Calculated properties

According to r²SCAN, NaLiSc2Hf4O12 in Pm has a mass density of 7.310 g/cc, a mean nearest-neighbour distance of 2.041 Å, an a-axis length of 5.327 Å, a lattice constant b of 7.752 Å, a lattice parameter c of 5.643 Å and a conventional unit-cell parameter β of 90.48 °. At the GGA-PBE level, lead niobium tin oxide (Pb2NbSnO6) in P4/mmm shows a mass density of 8.481 g/cc, a mean nearest-neighbour distance of 2.206 Å, an a-axis length of 4.133 Å, a lattice parameter c of 8.276 Å and an average nearest-neighbor distance at the 6-coordinate Nb site of 2.037 Å. At the GGA-PBE level, GeSiO4 in Ima2 (at 1.5 GPa) shows a mass density of 2.710 g/cc, a mean nearest-neighbour distance of 1.661 Å, a min. Ge–1NN distance of 1.727 Å, a distance from germanium to the furthest atom in its first coordination sphere of 1.753 Å and a relative volume change of -19.71 %. At the GGA-PBEsol level, tin zirconium titanium oxide (Sn2ZrTiO6) in Pmm2 shows a mass density of 5.802 g/cc, a mean nearest-neighbour distance of 1.998 Å, an a-axis length of 3.944 Å, a lattice constant b of 7.821 Å, a lattice parameter c of 4.384 Å and an average nearest-neighbor distance at the 8-coordinate Sn site of 2.625 Å. According to GGA-PBEsol, Bi2RuTiO6 in P4/mmm has a mass density of 9.155 g/cc, a mean nearest-neighbour distance of 2.109 Å, an a-axis length of 5.514 Å, a lattice parameter c of 3.954 Å and an average nearest-neighbor distance at the 6-coordinate Ti site of 1.946 Å. According to GGA-PBE, Ca4HfO6 in R-3c has a mass density of 4.672 g/cc, a mean nearest-neighbour distance of 2.190 Å, an a-axis length of 9.636 Å, a lattice parameter c of 11.53 Å and a d_avg (Ca site to first-shell neighbours) of 2.575 Å. According to GGA-PBEsol, CSi3 in P3m1 has a mass density of 2.744 g/cc, a mean nearest-neighbour distance of 2.023 Å, an a-axis length of 3.376 Å, a lattice parameter c of 5.902 Å and an average nearest-neighbor distance at the 4-coordinate C site of 1.995 Å. At the r²SCAN level, ZrTiSi2O8 in P321 (P321 ordering, 0% unlike pairs) shows a mass density of 2.301 g/cc, a mean nearest-neighbour distance of 1.724 Å, an a-axis length of 5.293 Å and a lattice parameter c of 19.23 Å. According to GGA-PBEsol, scandium indium gallium nitride (Sc2InGa2N5) in R-3m has a mass density of 6.379 g/cc, a mean nearest-neighbour distance of 2.194 Å, an a-axis length of 3.145 Å, a lattice parameter c of 37.76 Å and an average nearest-neighbor distance at the 6-coordinate Ga site of 2.171 Å. According to GGA-PBEsol, yttrium scandium indium nitride (YSc2In2N5) in R3m (R3m ordering, 25% unlike pairs) has a mass density of 6.433 g/cc and a mean nearest-neighbour distance of 2.289 Å. According to GGA-PBE, Co3NiPt4 in Im-3m has a mass density of 15.41 g/cc, a mean nearest-neighbour distance of 2.610 Å, an a-axis length of 6.027 Å and an average nearest-neighbor distance at the 8-coordinate Pt site of 2.610 Å. According to GGA-PBE, GaB2AsSb2 in P3m1 has a mass density of 5.601 g/cc, a mean nearest-neighbour distance of 2.269 Å, an a-axis length of 3.810 Å, a lattice parameter c of 9.667 Å and an average nearest-neighbor distance at the 4-coordinate B site of 2.275 Å. According to GGA-PBE, beta-pyrochlore CsOs2O6 (+1% axial strain in the [001] direction) has a mass density of 7.420 g/cc, a mean nearest-neighbour distance of 2.073 Å, a min. Cs–1NN distance of 3.191 Å, a distance from cesium to the furthest atom in its first coordination sphere of 3.232 Å and a mean ε_trans of -0.274 %. At the GGA-PBEsol level, Hf3Co3Ge2Si in P-6 shows a mass density of 11.32 g/cc, a mean nearest-neighbour distance of 2.488 Å, an a-axis length of 6.260 Å, a lattice parameter c of 3.829 Å and an average nearest-neighbor distance at the 15-coordinate Hf site of 2.930 Å. According to GGA-PBE, antifluorite disodium selenide in Fm-3m (-2% axial strain in the [001] direction) has a mass density of 2.623 g/cc, a mean nearest-neighbour distance of 2.951 Å, a min. Se–1NN distance of 2.951 Å, a distance from selenium to the furthest atom in its first coordination sphere of 2.951 Å and a mean ε_trans of 0.500 %. Experimentally, unstrained Na2Se (CaF2 type, Fm-3m) has a density of 2.58 g/cm³. At the r2SCAN+D3(BJ) level, Bi2OS2 in P4/nmm shows a mass density of 7.638 g/cc, a mean nearest-neighbour distance of 2.498 Å, an a-axis length of 3.947 Å, a lattice parameter c of 13.90 Å and a d_avg (S site to first-shell neighbours) of 2.751 Å. As measured, it has a = 3.961, c = 13.808 Å (powder XRD). According to GGA-PBEsol, Sn4SSe2Te in Pmm2 has a mass density of 6.131 g/cc, a mean nearest-neighbour distance of 2.888 Å, an a-axis length of 4.208 Å, a lattice constant b of 6.008 Å, a lattice parameter c of 8.489 Å and an average nearest-neighbor distance at the 6-coordinate Sn site of 2.997 Å. At the r²SCAN level, Sr2SnRuO6 in I4/m shows a mass density of 6.341 g/cc, a mean nearest-neighbour distance of 2.116 Å, an a-axis length of 5.646 Å, a lattice parameter c of 8.067 Å and an average nearest-neighbor distance at the 6-coordinate Sn site of 2.057 Å. At the GGA-PBE level, sodium tin oxide (Na2Sn2O3) in R-3m shows a mass density of 4.179 g/cc, a mean nearest-neighbour distance of 2.285 Å, an a-axis length of 5.987 Å, a lattice parameter c of 12.72 Å and an average nearest-neighbor distance at the 6-coordinate Na site of 2.865 Å. According to GGA-PBEsol, magnesium cadmium titanium oxide (MgCdTi4O8) in F-43m has a mass density of 4.809 g/cc, a mean nearest-neighbour distance of 2.019 Å, an a-axis length of 8.573 Å and an average nearest-neighbor distance at the 4-coordinate Cd site of 2.119 Å. At the GGA-PBEsol level, indium silver oxide (InAgO) in Cmme shows a mass density of 7.397 g/cc, a mean nearest-neighbour distance of 2.156 Å, an a-axis length of 6.784 Å, a lattice parameter c of 3.649 Å and an average nearest-neighbor distance at the 2-coordinate Ag site of 2.117 Å. According to GGA-PBEsol, lithium metagallate (LiGaO2) in Fd-3m has a mass density of 5.135 g/cc, a mean nearest-neighbour distance of 2.034 Å and an a-axis length of 8.254 Å. As measured, LiGaO2 (orthorhombic, point group mm2, Pna21) has a density of 4.187 g/cm³ (single crystal). At the GGA-PBEsol level, rutile-type PdF2 in P42/mnm shows a mass density of 5.983 g/cc, a mean nearest-neighbour distance of 2.082 Å, an a-axis length of 4.814 Å, a lattice parameter c of 3.459 Å and an average nearest-neighbor distance at the 6-coordinate Pd site of 2.145 Å. Measurements on it find a density of 5.8 g/cm³ (tetragonal) and a = 4.956, c = 3.389 Å (rutile, X-ray powder diffraction). According to GGA-PBEsol, Rb2Au2Ti2PN3 in Fmm2 has a mass density of 5.144 g/cc, a mean nearest-neighbour distance of 2.151 Å, an a-axis length of 6.517 Å, a lattice constant b of 8.796 Å, a lattice parameter c of 16.53 Å and an average nearest-neighbor distance at the 4-coordinate Au site of 2.541 Å.